Computed values

With GGA-PBE, we obtain for O substituting for N (next to 3 In and 3 Sc) in Sc2InN3 (P-3m1) (1 in 12) a lattice parameter a of 3.243 Å, a lattice constant c of 7.900 Å, a mean distance between the dopant and its 6 nearest neighbours of 2.343 Å and a ΔV/V (per-atom volumes) of -0.025 %.

Calculations on As_Ge in Mn2IrGe (F-43m, #216) (on 1 of 8 sublattice sites) with GGA-PBEsol yield a lattice parameter a of 5.858 Å, a mean distance between the dopant and its 8 nearest neighbours of 2.513 Å and a ΔV/V (per-atom volumes) of 0.200 %.

Calculations on Sn2Si9Ge (Fmm2, #42) with r²SCAN yield a bulk modulus B0 of 75 GPa.

With HSE06@PBE, we obtain for the (110) NaCl-type RbH surface (t_film = 10.5 Å) a CBM depth below vacuum of 0.77 eV.

With PBE+D3(BJ), we obtain for As_Te in ordered PtS0.5SeTe0.5 (Pm, #6) (with 12.5% arsenic) a density of states within about 0.4 eV of the Fermi energy of 0.279 states/eV per atom.

With GGA-PBEsol, we obtain for the (10-10) surface of hcp Ni (P63/mmc) (12.7 Å film) a density of states within about 0.2 eV of the Fermi energy of 1.894 states/eV per atom, a spin polarisation in the vicinity of the Fermi level of -81.74 % and a largest single-site spin moment (m_max) of 0.742 μ_B.

Calculations on the (010) surface of ScGaAlN3 (Imm2) (8.8 Å film) with HSEsol yield a valence band maximum below the vacuum level of 5.19 eV.

As measured, undoped GaP (cubic, F-43m) has a band gap of 2.26 eV (300 K). With r²SCAN, we obtain for Ge_P in cubic GaP (with 6.25% germanium) a computed widest DOS gap near the Fermi level EF of 1.626 eV and a computed energy gap between occupied and unoccupied states of 0.000 eV.

In experiments on PtAl2 (Fm-3m), the formation enthalpy is -252 kJ/mol (quoted from the de Boer and Pretorius compilations). Calculations on fluorite-type PtAl2 (Fm-3m, #225) with PW91 (remark: doubtful: it includes the strain energy of another functional's geometry) yield an E_form of -0.94 eV/atom.

With AM05, we obtain for Sb_Mg in KMgAs (P6_3mc, #186) (on 1 of 8 sublattice sites) (remark: doubtful: it includes the strain energy of another functional's geometry) an energy of substitution of 0.94 eV.

Calculations on the (001) rock-salt ZnO surface (t_film = 4.3 Å) with GGA-PBE (remark: doubtful: it includes the strain energy of another functional's geometry) yield a surface energy γ of 0.51 J/m2.

With vdW-DF-cx, we obtain for Sc4AlInN6 (Cm, #8) a V/N of 11.1 Å³ per atom.